Calculated properties

DFT-r2SCAN gives orthorhombic Fe3V (Fmmm, orthorhombic) (remark: doubtful) a volume of 12.2 Å³/atom.
DFT-HSE06 gives tetragonal ordered K0.25Rb0.75Cl2F (I4/mmm, tetragonal) an energy of mixing from RbCl2F and KCl2F in the P4/mmm structure of 1.152 meV/atom.
G0W0+BSE gives a sheet of PbFI (P4/nmm) (1 layer) a binding energy of the lowest direct exciton of 0.741 eV and an energy of the lowest bright exciton of 3.822 eV.
DFT-r2SCAN predicts that the tetragonal Al5Ni2Co2Ir(110) surface (P4mm, tetragonal) (slab thickness = 8.2 Å) has a work function of 4.90 eV.
DFT-PBEsol gives Mo4As5P (Cm) a density of states within about 0.4 eV of the Fermi level of 0.284 states/eV per atom and an energy of mixing from Mo2P3 and Mo2As3 in the P-6m2 structure of 21.23 meV/atom.
DFT-r2SCAN gives orthorhombic ordered VTa0.5Nb0.5O4 (Cmm2, orthorhombic) a lattice constant a of 6.613 Å, a lattice constant b of 6.618 Å and a lattice constant c of 6.057 Å.
DFT-PBEsol gives Pb at the In position in a sheet of ordered In0.5Ga0.5Se0.5Te0.5 (1 out of 9) (remark: doubtful) a net spin moment of the cell of 0.500 μB and a largest spin moment on one atom of 0.079 μB.
PET-OMat-S (machine-learned potential) gives the (100) surface of Mg2Au3Ag4 (C2/m) (8.7 Å film) a surface energy of 0.96 J/m2.
DFT (LDA) predicts that hexagonal AgF (P6_3/mmc, hexagonal) has a computed gap between filled and empty levels of 0.000 eV.
MACE-MPA-0 (machine-learned potential) gives the rhombohedral Pt6Y2P(10-11) surface (R-3m, rhombohedral) (slab thickness = 14.0 Å) a surface energy of 1.24 J/m2.
optB88-vdW gives Sb at the Ge position (3-fold site) in monoclinic Ag2Ca3Ge4 (C2/m, monoclinic) (1 out of 12) (remark: doubtful: it includes the strain energy of another functional's geometry) a substitution energy of -0.22 eV.
DFT-r2SCAN gives monoclinic ordered HfMo0.5W0.5O5 (Pm, monoclinic) (remark: doubtful) a hole mass (harmonic mean over directions) of 2.791 m_e.
DFT-HSE06 predicts that the rhombohedral Au6SrSi(10-10) surface (R-3m, rhombohedral) (slab thickness = 5.8 Å) (remark: doubtful) has a work function of 4.31 eV.
SevenNet-0 (machine-learned potential) predicts that triclinic Ge3Se5O (P1, triclinic) has a formation energy of -0.41 eV/atom.
DFT-HSE06 gives ilmenite-type SnCaO3 a computed widest gap near the Fermi level of 4.851 eV and a computed gap between filled and empty levels of 4.851 eV. In the lab, it shows a band gap of 4.4 eV (powder, optical absorption).
DFT-PBEsol gives the (010) surface of Ba2CaUO6 (P21/c) (12.2 Å film) an ionization potential of 4.76 eV.
PBEsol+DMFT gives Pt substituting for Cu in sulvanite-type Cu3VTe4 (P-43m) (1 in 12) a largest lasting moment of a d shell in the paramagnet of 0.141 μB and a largest instantaneous moment of a d shell of 1.894 μB.
DFT-HSE06 gives the (11-20) surface of TiCoSi4 (R-3m) (3.6 Å film) a computed band gap of 0.00 eV.
DFT-r2SCAN gives Al at the Si position in tetragonal ordered ZnGe0.5Si0.5As2 (I-42m, tetragonal) (1 out of 4) a substitution energy of -0.56 eV.
SG4 gives the (11-20) surface of Hf2ZnC (R-3m) (6.5 Å film) a work function of 3.21 eV.
r²SCAN+SOC predicts that the rhombohedral ZrSc2N2(11-20) surface (R-3m, rhombohedral) (slab thickness = 9.6 Å) has a computed band gap of 0.00 eV.
DFT-PBEsol predicts that the neutral H interstitial in tetragonal NiCo8 (I4/mmm, tetragonal) (supercell size: 27 atoms, chemical potential limit: Ni-rich) has a formation energy of -0.07 eV.
N12 predicts that the (010) surface of CuAlSTe (Cc) (11.9 Å film) (remark: doubtful: it includes the strain energy of another functional's geometry) has a surface energy of 0.28 J/m2.
DFT (LDA) predicts that the hcp Co(0001) surface (slab thickness = 6.0 Å) has a density of states within about 0.2 eV of the Fermi level of 1.191 states/eV per atom, a spin polarisation near the Fermi level of -69.03 %, a largest spin moment on one atom of 1.658 μB, a magnetocrystalline anisotropy (positive for an easy axis) of 0.201 meV/atom, a magnetocrystalline anisotropy per area of the film (positive for an easy axis) of 1.889 mJ/m² and an orbital moment of the most magnetic element of 0.073 μB.